TiBH (P63/mmc); PBE; energy of formation -0.77 eV/atom
RbNaCdTe₂ (#119); HSEsol; calculated least direct gap 1.79 eV; density 4.66 g/cm³; energy above competing phases 17 meV/atom
Sr₂MnO₂Cl₂ (#139); r2SCAN+U; energy of formation -2.68 eV/atom
V₃Tc₂F₁₅ (#8); r2SCAN+U; largest atomic moment 2.07 μB; magnetisation 0.08 T; size of the spin polarisation at Fermi level 100 %
BaMn2As2 (I4/mmm); PBE; largest atomic moment 3.37 μB; magnetisation 0.00 T; lead of parallel spins over the best other order -258 meV per magnetic atom; vs lab value: ordered moment 3.9 μB (ThCr2Si2 type, for Mn)
Co3VSe4 (R3m); r2SCAN; volume 20.9 Å³/atom
MgB₂O₄ (#14); PBE0; volume 9.4 Å³/atom
KInSn₂Se₆ (#1); HSE06; calculated least direct gap 2.18 eV